formula & symmetry & system & lab value & functional & remark & result \\
\hline
ScMgAu2 & P4/mmm & - & - & r2SCAN+SOC & - & density of states within about 0.2 eV of the Fermi level 0.471 states/eV per atom \\
Ge5C & Imm2, #44 & - & - & r2SCAN meta-GGA & - & density 5.556 g/cm³; mean distance to the nearest neighbour 2.159 Å; lattice constant a 3.740 Å; lattice constant b 11.27 Å; lattice constant c 5.323 Å; mean distance from Ge to its nearest neighbour 2.192 Å \\
In4Al2P3Sb3 & P3m1 & - & - & MACE-MPA-0 (machine-learned potential) & - & bulk modulus 54 GPa \\
CrB-type VB & Cmcm & - & volume = 9.43 Å³/atom (diffraction) & vdW-DF3-opt2 & - & volume 9.0 Å³/atom \\
akimotoite (magnesium metasilicate) & R-3, #148 & - & shear modulus = 130 GPa (Brillouin scattering), C11 = 472 GPa (ilmenite, single crystal), C12 = 168 GPa (ilmenite structure, 298 K), C13 = 70 GPa (ilmenite, single crystal), C33 = 368 GPa (single crystal, Brillouin spectroscopy at room conditions); MgSiO3 (phase not stated): Young's modulus = 90 GPa (ceramic) & DFT (PBEsol) & - & shear modulus (Hill average) 125.8 GPa; Young's modulus (Hill average) 312.5 GPa; elastic constant C11 438.4 GPa; elastic constant C12 147.2 GPa; elastic constant C13 80.22 GPa; elastic constant C33 352.2 GPa \\
RbLi2YCl6 (rubidium lithium yttrium chloride) & R-3, #148 & at 2 GPa & - & HSE06 hybrid DFT & - & calculated band gap 6.66 eV \\
B4PAsSb2 & I-42m, #121 & -1.5% biaxial strain in the (001) plane & - & SevenNet-l3i5 (machine-learned potential) & - & volume 15.0 Å³/atom \\
W4TiN5 (tungsten titanium nitride) & P-6m2, #187 & - & - & MACE-MPA-0 (machine-learned potential) & - & shear modulus (Hill average) 171.0 GPa; Young's modulus (Hill average) 451.8 GPa; elastic constant C11 700.9 GPa; elastic constant C12 341.7 GPa; elastic constant C13 230.0 GPa; elastic constant C33 781.7 GPa \\
MgCdZnTe2Se & C2, #5 & - & - & DFT (PBEsol) & - & mean electron mass 0.10 m_e \\
CrHfAs2 (chromium hafnium arsenide) & P-3m1, #164 & - & - & r2SCAN meta-GGA & - & density of states within about 0.4 eV of the Fermi level 0.416 states/eV per atom; largest spin moment on one atom 3.162 μB \\
BeMg2ZnTe4 (beryllium magnesium zinc telluride) & P-42m, #111 & - & - & DFT (PBEsol) & - & energy of formation -0.56 eV/atom \\
intermetallic TaV3Mo4 & Pmmm, #47 & - & - & DFT (PBEsol) & without LO-TO splitting & top optical phonon 298 cm-1 \\